Simulation summary

Mg2Sn3O8 [P6_3mc] was studied in r2SCAN meta-GGA, where its calculated E_g equals 2.89 eV. Within HSE06 hybrid DFT, BaGeTeO6 [P-6c2] is found to have a calculated E_g of 5.05 eV. Mg2AsN3 [Cmc2_1] was studied in G0W0 with spin-orbit coupling, where its calculated E_g equals 4.66 eV. Fe3Ni2 [P4/mmm] was studied in r2SCAN meta-GGA, where its calculated E_g equals 0.00 eV. La2Mn6Rh7SbO24 [P-1] was studied in HSE06 hybrid DFT, where its calculated E_g equals 0.56 eV. Within HSE06 hybrid DFT, TlLa7Nb24O72 [Cm] is found to have a calculated E_g of 3.21 eV. Within HSE06 hybrid DFT, Cu3PSe2S2 [Pmn2_1] is found to have a calculated E_g of 1.58 eV. Ag4Cu8AuP3S16 [P1] was studied in HSE06 hybrid DFT, where its calculated E_g equals 0.24 eV. Within QSGW, CdGeN2 [Pna2_1] is found to have a calculated E_g of 3.02 eV. Within r2SCAN meta-GGA, Ca2NdSbO6 [P21/c] (remark: 4f levels left out) is found to have a calculated E_g of 4.23 eV. Within HSE06+D3, In2BiAs [I-42d] (remark: without spin-orbit coupling) is found to have a calculated E_g of 0.00 eV. Fe4Zn5 [I4/mmm] was studied in r2SCAN meta-GGA, where its calculated E_g equals 0.00 eV. Bi17In6AlO36 [P1] was studied in DD-r2SCANH with spin-orbit coupling, where its calculated E_g equals 3.40 eV. K3NaSe2 [Ibam] was studied in G0W0 with spin-orbit coupling, where its calculated E_g equals 3.90 eV. Within TASK, MgGa2SiN4 [I-42m] is found to have a calculated E_g of 4.06 eV. Within r2SCAN meta-GGA, Cr3Si4 [I4/mmm] is found to have a calculated E_g of 0.00 eV. BaMg2N2 [P-3m1] was studied in HSE06 hybrid DFT, where its calculated E_g equals 1.94 eV. CaPd3Cu2 [P6/mmm] was studied in r2SCAN meta-GGA, where its calculated E_g equals 0.00 eV. Ba3Ta2O8 [R-3m] was studied in HSE06 hybrid DFT, where its calculated E_g equals 6.05 eV. TiNbN2 [Pmmn] was studied in HSE06 hybrid DFT, where its calculated E_g equals 0.00 eV. Lu2CdSe4 [Fd-3m] was studied in HSE06 hybrid DFT, where its calculated E_g equals 1.51 eV. Within HSE06 hybrid DFT, PtGe64 [R-3m] is found to have a calculated E_g of 0.46 eV. Y18AgCu5Si6S42 [R3] was studied in r2SCANh, where its calculated E_g equals 2.69 eV. In24RhAs7Se48 [P1] was studied in HSE06 hybrid DFT, where its calculated E_g equals 1.24 eV. Ag3AuTe2 [I4_132] was studied in HSE06 hybrid DFT, where its calculated E_g equals 0.60 eV. Experimentally, it has a band gap of 0.58 eV (cubic petzite, powder, 300 K, UV-Vis-NIR diffuse reflectance). Within r2SCAN0, ZrSnO4 [Cmmm] is found to have a calculated E_g of 5.24 eV. CaSn2O3 [Pcca] was studied in HSE06 hybrid DFT, where its calculated E_g equals 2.61 eV. Ag2CdGeSe4 [I-4] was studied in DD-r2SCANH with spin-orbit coupling, where its calculated E_g equals 1.18 eV. Within DD-r2SCANH with spin-orbit coupling, spinel ZnGa2O4 [Fd-3m] is found to have a calculated E_g of 5.64 eV. Ba3OTe2 [P4/nmm] was studied in HSE06 hybrid DFT, where its calculated E_g equals 1.34 eV. Within r2SCAN+rVV10, MgGe2B2O8 [P-1] is found to have a calculated E_g of 3.82 eV. Within HSE06 hybrid DFT, Pb2O3 [P2_1/c] is found to have a calculated E_g of 2.07 eV.